Computed values

PET-OMat-S (machine-learned potential) run on FeNiSi2 (Pmn21), -3% biaxial strain in the (001) plane finished: volume = 11 Å³ per atom
rVV10 run on molysite (ferric chloride), +1% uniaxial strain along [11-20] (remark: not the ground state) finished: volume = 23 Å³ per atom; vs observed: unstrained FeCl3 (R-3): volume = 23.12 Å³/atom (diffraction)